Task: estimate the GGA-PBEsol result for pyrite-type ruthenium disulphide (at 6 GPa) (remark: without LO-TO splitting).
Answer: highest-frequency Γ mode without LO–TO splitting 458 cm-1

Q: What does GGA-PBEsol give for HfNiGe [No. 216] (-1% biaxial strain in the (001) plane) (remark: without LO-TO splitting)?
A: The highest-frequency Γ mode without LO–TO splitting is 256 cm-1.

Task: estimate the MACE-MPA-0 (machine-learned potential) result for LuScTa2O8 [P2] (remark: without LO-TO splitting).
Answer: highest-frequency Γ mode without LO–TO splitting 796 cm-1

Task: estimate the r2SCAN meta-GGA result for KNaSe [No. 216] (remark: without LO-TO splitting).
Answer: highest-frequency Γ mode without LO–TO splitting 159 cm-1

Q: What does PET-OMAD-S (machine-learned potential) give for NbZr2TiSi8 [No. 38] (remark: without LO-TO splitting)?
A: The highest-frequency Γ mode without LO–TO splitting is 450 cm-1.

Experiment gives AgGaS2 (I-42d) a highest zone-centre phonon of 368.3 cm⁻¹ (E(TO) mode).
Task: estimate the GGA-PBE result for chalcopyrite silver thiogallate (started as I-42d) (remark: without LO-TO splitting).
Answer: highest-frequency Γ mode without LO–TO splitting 332 cm-1

Q: What does PET-OMAD-S (machine-learned potential) give for B2 ZrRu (+2.4% biaxial strain in the (001) plane, other dimensions held) (remark: without LO-TO splitting)?
A: The highest-frequency Γ mode without LO–TO splitting is 160 cm-1.

Task: estimate the GGA-PBEsol result for ZnN2 [No. 139] (remark: without LO-TO splitting).
Answer: highest-frequency Γ mode without LO–TO splitting 1895 cm-1

Task: estimate the PET-MAD-S 1.6 (machine-learned potential) result for HfSnO4 [No. 65] (-1% uniaxial strain along [010]) (remark: without LO-TO splitting).
Answer: highest-frequency Γ mode without LO–TO splitting 790 cm-1

Task: estimate the GGA-PBE result for Zr3Si3N8 [No. 174] (remark: without LO-TO splitting).
Answer: highest-frequency Γ mode without LO–TO splitting 932 cm-1

Q: What does MACE-MPA-0 (machine-learned potential) give for Zn3As2O8 [C2/c] (remark: without LO-TO splitting)?
A: The highest-frequency Γ mode without LO–TO splitting is 873 cm-1.

Task: estimate the PET-MAD-S 1.6 (machine-learned potential) result for ordered Sn0.25Si0.75C [No. 215] (-0.5% uniaxial strain along [111]) (remark: without LO-TO splitting).
Answer: highest-frequency Γ mode without LO–TO splitting 833 cm-1

Q: What does GGA-PBEsol give for gallium trifluoride [No. 167] (on the lattice of AlF3) (remark: without LO-TO splitting)?
A: The highest-frequency Γ mode without LO–TO splitting is 656 cm-1.

Measurements on BaTiO3 (P4mm) at ambient pressure find a highest zone-centre phonon of 515 cm⁻¹ (single crystal, Raman).
Task: estimate the GGA-PBE result for cubic BTO [No. 221] (at 4 GPa) (remark: without LO-TO splitting).
Answer: highest-frequency Γ mode without LO–TO splitting 465 cm-1

In the lab, PbF2 (Fm-3m) shows a highest zone-centre phonon of 257 cm⁻¹ (300 K, Raman scattering).
Q: What does rSCAN give for lead(II) fluoride [No. 225] (remark: doubtful; without LO-TO splitting)?
A: The highest-frequency Γ mode without LO–TO splitting is 255 cm-1.

Task: estimate the MACE-MPA-0 (machine-learned potential) result for V2WMo2C5 [No. 166] (remark: without LO-TO splitting).
Answer: highest-frequency Γ mode without LO–TO splitting 630 cm-1